Simulation summary

formula  symmetry  system  measured  theory  result
HfGe3O8  Cmmm, No. 65  nitrogen dopant on an oxygen site (NO) (site 1 of 3), dopant: N, 6.25%  -  r²SCAN  unit-cell parameter a 6.347 Å; lattice constant b 6.474 Å; lattice constant c 5.963 Å; mean distance between the dopant and its 3 nearest neighbours 1.969 Å; relative change in volume per atom 0.870 %
SnSiGe2  P3m1  As substituting for Ge (next to 1 Ge and 3 Sn), 1 in 18  -  GGA-PBEsol  unit-cell parameter a 4.110 Å; lattice constant c 6.804 Å; mean distance between the dopant and its 4 nearest neighbours 2.599 Å; relative change in volume per atom 0.221 %
Y2LuScO6  R3, No. 146  -  -  r²SCAN  unit-cell parameter a 5.658 Å; lattice constant c 15.84 Å
Bi2Sb2SeTe5  Cm  -  -  PBE+D3(BJ)  unit-cell parameter a 7.434 Å; lattice constant b 4.292 Å; lattice constant c 19.95 Å
ThSbTe  P4/nmm, No. 129  -  -  r²SCAN  unit-cell parameter a 4.452 Å; lattice constant c 9.170 Å
Sc5InN6  P2/m, No. 10  -  -  GGA-PBE  unit-cell parameter a 5.576 Å; lattice constant b 3.223 Å; lattice constant c 7.873 Å; theoretical density 4.973 g/cm^3; mean nearest-neighbour (NN) spacing 2.250 Å; mean interatomic distance between indium and its 6 nearest neighbouring atoms 2.330 Å
AlB2-type titanium diboride  P6/mmm, No. 191  -  a = 3.028 Å (hexagonal), density = 4.5 g/cm³ (hexagonal, hP3)  GGA-PBEsol  unit-cell parameter a 3.018 Å; lattice constant c 3.185 Å; theoretical density 4.592 g/cm^3; mean nearest-neighbour (NN) spacing 1.949 Å; mean interatomic distance between titanium and its 12 nearest neighbouring atoms 2.361 Å
Sc4AlN5  C2/m  -  -  GGA-PBE  unit-cell parameter a 10.38 Å; lattice constant b 3.135 Å; lattice constant c 7.679 Å; theoretical density 4.212 g/cm^3; mean nearest-neighbour (NN) spacing 2.186 Å; angle between the a and c axes of the conventional cell 119.2 deg
Mg2Zn3O5  R3m, No. 160  nitrogen dopant on an oxygen site (NO) (site 4 of 5), dopant: N, 20%  -  GGA-PBE  unit-cell parameter a 3.262 Å; lattice constant c 40.79 Å; mean distance between the dopant and its 4 nearest neighbours 2.040 Å; relative change in volume per atom 1.742 %
AlB2P2As  P3m1, No. 156  -  -  GGA-PBE  unit-cell parameter a 3.487 Å; lattice constant c 8.769 Å; theoretical density 3.336 g/cm^3; mean nearest-neighbour (NN) spacing 2.082 Å; minimum nearest-neighbour distance 1.969 Å
orthorhombic antimony(III) selenide  Pnma, No. 62  -  a = 11.77, b = 3.962, c = 11.62 Å (diffraction, on the paper's own axes), density = 5.81 g/cm³ (orthorhombic)  rev-vdW-DF2  unit-cell parameter a 11.90 Å; lattice constant b 4.019 Å; lattice constant c 11.45 Å; theoretical density 5.827 g/cm^3; mean nearest-neighbour (NN) spacing 2.701 Å; mean interlayer distance 5.949 Å
GeSi11  P3m1, No. 156  boron dopant on a silicon site (BSi) (site 9 of 11), 1 out of 44  -  GGA-PBE  unit-cell parameter a 3.846 Å; lattice constant c 19.07 Å; mean distance between the dopant and its 4 nearest neighbours 2.109 Å; relative change in volume per atom -1.937 %
Li3GaAl2O6  C2/m, No. 12  -  -  GGA-PBEsol  unit-cell parameter a 9.656 Å; lattice constant b 2.839 Å; lattice constant c 8.122 Å; theoretical density 3.998 g/cm^3; mean nearest-neighbour (NN) spacing 1.966 Å; angle between the a and c axes of the conventional cell 116.2 deg
WMoC2  Pmm2, No. 25  boron dopant on a carbon site (BC) (next to 4 Mo and 2 W), dopant: B, 6.25%  -  GGA-PBEsol  unit-cell parameter a 2.822 Å; lattice constant b 2.899 Å; lattice constant c 5.021 Å; mean distance between the dopant and its 6 nearest neighbours 2.207 Å; relative change in volume per atom 0.550 %
In3Ga2P3As2  R3m  -  -  GGA-PBE  unit-cell parameter a 4.156 Å; lattice constant c 50.88 Å
Li2BaSrF6  P4/mmm, No. 123  cadmium dopant on a lithium site (CdLi), dopant: Cd, 12.5%  -  GGA-PBEsol  unit-cell parameter a 3.955 Å; lattice constant c 8.078 Å; mean distance between the dopant and its 6 nearest neighbours 2.255 Å; relative change in volume per atom 6.978 %
LiMgPdHg  F-43m, No. 216  -  -  GGA-PBE  unit-cell parameter a 6.520 Å
W2GeSi3  Cm, No. 8  gallium dopant on a germanium site (GaGe), dopant: Ga, 25%  -  r²SCAN  unit-cell parameter a 8.556 Å; lattice constant b 3.236 Å; lattice constant c 6.472 Å; mean distance between the dopant and its 10 nearest neighbours 2.656 Å; relative change in volume per atom -0.012 %
TaTi2C2Si  P-6m2  -  -  r²SCAN  unit-cell parameter a 3.104 Å; lattice constant c 17.66 Å
HfSeS  Cm, No. 8  antimony dopant on a selenium site (SbSe) (site 1 of 2), dopant: Sb, 16.7%  -  PBE+D3(BJ)  unit-cell parameter a 6.368 Å; lattice constant b 11.00 Å; lattice constant c 5.910 Å; mean distance between the dopant and its 3 nearest neighbours 2.879 Å; relative change in volume per atom -0.421 %
CaFCl  Pmmn, No. 59  selenium dopant on a chlorine site (SeCl), biaxial ε∥ = +1.2% on (100), 12.5% Se  -  GGA-PBE  unit-cell parameter a 3.912 Å; lattice constant b 3.952 Å; lattice constant c 7.042 Å; mean distance between the dopant and its 13 nearest neighbours 3.217 Å; relative change in volume per atom 0.891 %
HfMoCN  P3, No. 143  tungsten dopant on a molybdenum site (WMo) (6-fold site), 1 out of 9  -  GGA-PBEsol  unit-cell parameter a 5.262 Å; lattice constant c 5.834 Å; mean distance between the dopant and its 6 nearest neighbours 2.131 Å; relative change in volume per atom 0.041 %
Hf2Zr3C2N3  Immm, No. 71  -  -  GGA-PBEsol  unit-cell parameter a 3.244 Å; lattice constant b 4.564 Å; lattice constant c 16.20 Å; theoretical density 9.645 g/cm^3; mean nearest-neighbour (NN) spacing 2.265 Å; minimum nearest-neighbour distance 2.243 Å
indium(III) antimonide  Pmmn, No. 59  -  InSb (cubic, F-43m): density = 5.78 g/cm³  GGA-PBE  unit-cell parameter a 5.953 Å; lattice constant b 5.994 Å; lattice constant c 3.201 Å; theoretical density 6.879 g/cm^3; mean nearest-neighbour (NN) spacing 3.083 Å; minimum nearest-neighbour distance 3.083 Å
WMo2SnTe8  Pm, No. 6  -  -  PBE+D3(BJ)  unit-cell parameter a 6.330 Å; lattice constant b 3.515 Å; lattice constant c 13.73 Å; theoretical density 8.239 g/cm^3; mean nearest-neighbour (NN) spacing 2.775 Å; angle between the a and c axes of the conventional cell 90.99 deg
BaNiS2  P4/nmm, No. 129  -  a = 4.44, c = 8.912 Å (300 K, synchrotron powder XRD)  GGA-PBE  unit-cell parameter a 4.413 Å; lattice constant c 8.961 Å
HfNi2Si2  I4/mmm  -  -  GGA-PBEsol  unit-cell parameter a 3.711 Å; lattice constant c 9.611 Å
In2CTe  R3m  Zn substituting for In (3-fold site), 12.5% Zn  -  GGA-PBEsol  unit-cell parameter a 3.869 Å; lattice constant c 21.85 Å; mean distance between the dopant and its 3 nearest neighbours 2.146 Å; relative change in volume per atom -3.158 %
MgCd2ZnS2O2  Amm2  Cl substituting for S (next to 2 Zn), 1 in 8  -  GGA-PBE  unit-cell parameter a 3.811 Å; lattice constant b 8.895 Å; lattice constant c 9.453 Å; mean distance between the dopant and its 2 nearest neighbours 2.449 Å; relative change in volume per atom 2.267 %
WSSe  P-6m2, No. 187  chlorine dopant on a sulfur site (ClS), 1 out of 8  -  PBE+D3(BJ)  unit-cell parameter a 3.215 Å; lattice constant c 12.46 Å; mean distance between the dopant and its 3 nearest neighbours 2.534 Å; relative change in volume per atom 0.280 %
Cd5Se4Te  Cm, No. 8  bismuth dopant on a cadmium site (BiCd) (next to 4 Se), 1 out of 15  -  GGA-PBEsol  unit-cell parameter a 7.618 Å; lattice constant b 21.85 Å; lattice constant c 4.401 Å; mean distance between the dopant and its 4 nearest neighbours 2.893 Å; relative change in volume per atom 1.729 %
Ca3CTe  Pm-3m, No. 221  iodine dopant on a tellurium site (ITe), 1 out of 7  -  GGA-PBE  unit-cell parameter a 5.040 Å; mean distance between the dopant and its 12 nearest neighbours 3.638 Å; relative change in volume per atom 0.444 %